Computed values

crystal; symmetry; theory; result; measured
Ni5Pd4; C2/m; r²SCAN; "largest atomic magnetic moment 1.04 Bohr magnetons; saturation magnetic polarisation J_s 0.58 T; magnitude of the spin polarization at the Fermi level 67 %; min(E_non-FM) − E_FM 10 meV per magnetic atom"; -
CoVO4; P2/c; r2SCAN+U; "density 5.33 g/cc; energy relative to competing phases 72 meV atom⁻¹"; -
r-BN; R3m; r2SCAN+rVV10; volume per atom 9 Å^3/atom; BN (F-43m): volume = 5.91 Å³/atom (diffraction)
C1 Nb1 Ta1(01-13); P3m1, No. 156; r²SCAN; surface energy 3.0 J m⁻²; -